DFT-PBEsol predicts that Zn substituting for In (Zn(In)) in ScCu2InO4 (space group P-3m1) (1-in-4 doping, with -1% equibiaxial strain parallel to (0001)) has a calculated widest gap in the density of states around EF of 1.285 eV and a calculated gap between the highest occupied and lowest unoccupied levels of 0.000 eV.
DFT-PBEsol predicts that ordered Hf0.5Zr0.5Si0.5Ge0.5O4 (space group I-4) (remark: doubtful) has a harmonic average of the effective mass of holes over crystal directions of 1.445 m₀.
DFT-PBEsol predicts that ordered Hf0.5Ti0.5Ge (space group Amm2) has a calculated band gap of 0.00 eV.
PET-OMat-S (machine-learned potential) predicts that Ga substituting for Pt in Pt3TeSe5 (space group P31m) (1 in 9) (remark: doubtful: it includes the strain energy of another functional's geometry) has a substitution energy E_sub of 0.26 eV.
r²SCAN+D4 gives ordered Zn0.25Cd0.75Se (space group I-42m) (remark: doubtful: the cell and its end members may not have kept one structure) an excess enthalpy over a mechanical mixture of P4/nmm ZnSe and P4/nmm CdSe of 20.76 meV/atom.
PBE+D3(BJ) predicts that ordered GaTe0.5Se0.25S0.25 (space group P3m1) has a volume per atom of 26.5 A^3/atom.
PBE+D3(BJ) gives the (11-20) surface of CuPt-ordered In2AsSb (space group R3m) (4.5 Å film) a calculated band gap of 1.36 eV. In the lab, InAs0.50Sb0.50 (alloy, zinc blende, F-43m) shows a band gap of 0.11 eV (film, 5 K, magneto-infrared transmission).
PBE+D3(BJ) gives the (11-20) surface plane of indium gallium zinc oxide (InGaZnO4) (space group R3m) (t_film = 5.0 Å) (remark: doubtful: it includes the strain energy of another functional's geometry) a surface energy of 1.36 J/m².
DFT-PBEsol predicts that CsCl-type rhodium aluminide (110) (t_film = 12.7 Å) has a calculated band gap of 0.00 eV.
WC gives AuGaO2 (space group P63/mmc) a density of states within about 0.4 eV of the Fermi energy of 0.066 states/eV per atom.
DFT (LDA) gives a neutral missing Pd atom (v(Pd)) (4-fold site) in Pd6Si2Ge (space group P3) (27-atom supercell, referenced to the pure elements) (remark: doubtful: it includes the strain energy of another functional's geometry) an E_form of 1.72 eV.
PBE+D3(BJ) predicts that ordered Cs2HgTe0.5S1.5 (space group Pm) (remark: doubtful) has a harmonic average of the effective mass of holes over crystal directions of 1.270 m₀.
DFT-PBEsol gives Cs2LiGaH6 (space group P-3m1) a calculated band gap of 1.50 eV.
PBE0@PBE gives anticotunnite dirubidium sulfide (010) (t_film = 10.1 Å) an IP of 3.99 eV.
RPBE gives beta-cobalt metal (001) (t_film = 19.1 Å) an electron work function of 3.77 eV. Experiment gives Co (fcc, Fm-3m) a work function of 5 eV.
PET-MAD-S 1.6 (machine-learned potential) gives the (001) surface of FeB-type TiSi (space group Pnma) (9.9 Å film) a surface energy of 2.54 J/m².
DFT-PBEsol gives the (100) surface of LiBe2PbGe (space group P4/nmm) (5.9 Å film) a calculated band gap of 0.00 eV.
SevenNet-l3i5 (machine-learned potential) gives body-centered cubic elemental lead a volume per atom of 32.0 A^3/atom. When Pb (Fm-3m) is measured, the volume is 30.33 Å³/atom (diffraction).
DFT-PBEsol gives quaternary Heusler VFeCoAl (110) (t_film = 6.0 Å) a density of states within about 0.2 eV of the Fermi energy of 0.838 states/eV per atom, a spin polarization P close to the Fermi level of -5.63 % and a largest atomic spin magnetic moment of 0.727 μB.
DFT-PBE gives ordered Mg0.5Zn0.5Se (space group P4/mmm) a density of 5.099 g/cm3, an average nearest-neighbor distance ⟨dNN⟩ of 2.720 Å, a mean interatomic distance between magnesium and its 6 nearest neighbouring atoms of 2.722 Å and a mean interatomic distance between zinc and its 6 nearest neighbouring atoms of 2.722 Å.
DFT-PBE predicts that ordered CdSe0.5Te0.5 (11-20) (space group R3m) (t_film = 6.7 Å) (remark: doubtful: it includes the strain energy of another functional's geometry) has a surface energy of 0.23 J/m².
DFT-PBEsol gives LiMg4B3N6 (space group Im-3m) a conduction-band effective mass of 0.29 m₀.
DFT (LDA) gives alpha-Ta2C (space group P-3m1) (remark: doubtful: it includes the strain energy of another functional's geometry) an E_form of -0.63 eV/atom. In experiments on it, the formation enthalpy is -210 kJ/mol (298.15 K).
PBE+D3(BJ) gives ordered W0.75Mo0.25S1.5Se0.5 (space group Cm) (remark: doubtful) a conduction-band effective mass of 0.55 m₀.